First-principles data

## ScPt₂Pb intermetallic (Fm3̄m, cubic), in the ScCo₂Pb lattice
HSE06 hybrid DFT results
calculated energy band gap: 0.00 eV

## ordered Ge₀.₅Si₀.₅O₂ (Cmmm, orthorhombic)
HSEsol results
calculated energy band gap: 5.18 eV

## stannite CdCu₂S₄Sn (I4̄2m, tetragonal)
PBE0 results
calculated energy band gap: 1.87 eV
experiment: optical gap 1.37 eV

## L12 TaCo3 (Pm-3m)
optPBE-vdW results
calculated energy band gap: 0.00 eV

## C₄Si₃Ti (P4̄m2, tetragonal), under 4 GPa pressure
DFT (PBEsol) results
calculated energy band gap: 0.95 eV

## ordered Ba₀.₅Ca₀.₅O₂ (Cmmm, orthorhombic)
DD-RSH-CAM results
calculated energy band gap: 6.46 eV

## Li2Bi2O2SSe (P4mm)
HISS+SOC results
calculated energy band gap: 2.16 eV

## Cu₃S₃SeV (R3m, rhombohedral), -0.75% axial strain in the [112̄0] direction
vdW-DF3-opt2 results
calculated energy band gap: 0.94 eV

## Cu2SnSSe2 (Cmc21)
TM results
calculated energy band gap: 0.00 eV

## PtS₂Se₄Zr₂ (P3m1, trigonal)
GAM results
remark: doubtful: the gap is so narrow that the bands may be crossed or inverted
calculated energy band gap: 0.13 eV

## monoclinic InSe
HSE06+D3(BJ) results
calculated energy band gap: 1.37 eV
experiment: InSe (phase not stated): band gap 1.3 eV (300 K)

## YNi₃Cu₂ intermetallic (P6/mmm, hexagonal), (0001) plane strained biaxially by +1.5%, remaining dimensions unchanged
WC results
calculated energy band gap: 0.00 eV

## lutetium aluminum tantalum oxide (LuAlTa₂O₈) (P2/m, monoclinic)
HSE06 hybrid DFT results
calculated energy band gap: 3.91 eV

## ordered In₀.₅Ga₀.₅N (P3m1, trigonal), -3% uniaxial deformation along [0001], cell otherwise fixed
HSE06 hybrid DFT results
calculated energy band gap: 1.69 eV
experiment: In0.5Ga0.5N (alloy, wurtzite, P63mc): band gap 1.75 eV (film, 295 K, optical absorption)

## Lu2ZrN3 (P-3m1)
mBEEF results
calculated energy band gap: 0.00 eV

## zinc blende AsB, +2.25% [110]/[001] shear strain
WC results
calculated energy band gap: 1.00 eV
experiment: unstrained AsB (cubic (zinc blende), F-43m): band gap 1.82 eV (single crystal, 300 K, UV-visible absorption)

## B20 AlPt, +2.25% [110]/[001] shear strain
r²SCAN-L results
calculated energy band gap: 0.00 eV
experiment: unstrained AlPt (P213): band gap 0 eV (a metal, no gap)

## LiNbFeSn intermetallic (F4̄3m, cubic)
PBEsol+DMFT results
calculated energy band gap: 0.61 eV

## CdPb₃S₂Te₂ (Pmmm, orthorhombic)
MN12-SX results
calculated energy band gap: 0.81 eV

## WAl₄ intermetallic (I4/m, tetragonal)
HISS+SOC results
calculated energy band gap: 0.00 eV

## strontium scandium niobium oxide (Sr₂ScNbO₆) (Fm3̄m, cubic)
HSE06 hybrid DFT results
calculated energy band gap: 4.28 eV

## scandium hafnium tantalum oxide (ScHfTaO₆) (P4₂nm, tetragonal)
HSE06 hybrid DFT results
calculated energy band gap: 5.05 eV

## W2Si (P-3m1)
HSE06 hybrid DFT results
calculated energy band gap: 0.00 eV

## magnesium lanthanum copper phosphide (MgLaCuP₂) (P3m1, trigonal), (112̄0) plane strained biaxially by -2.4%, remaining dimensions unchanged
r²SCANh+SOC results
calculated energy band gap: 1.13 eV